| formula | symmetry | system | experimental value | theory | cell volume per atom [A^3/atom] |
|---|---|---|---|---|---|
| C$_{7}$H$_{3}$F$_{2}$N | P2$_{1}$/m, no. 11 | - | volume = 11.80 Å³/atom (172 K, diffraction) | r2SCAN+D3(BJ) | 11.3 |
| In2Sb7 | P-31m | - | - | DFT (PBEsol) | 26.6 |
| Ti$_{4}$InO$_{3}$ | P6$_{3}$/mmc, no. 194 | - | - | DFT (PBEsol) | 11.7 |
| Pt$_{2}$FeNi$_{2}$Si$_{2}$ | C2/m, no. 12 | spins parallel | - | DFT (PBEsol) | 12.3 |